Computed values

optB86b-vdW predicts that InRu2Ti (space group P4/mmm, #123) has a density of states N(E) averaged over approximately EF ± 0.2 eV of 0.713 states/eV per atom and an avg. Fermi velocity vF of 3.119 10⁵ m/s.

As measured, unstrained BiBaO2Cl (Cmcm) has a band gap of 3.71 eV (powder, UV-vis diffuse reflectance). PBE+D4 predicts that BiBaO2Cl (space group Cmcm, #63) (+2% biaxial strain in the (001) plane, other dimensions held) has a calculated min. direct gap of 3.380 eV.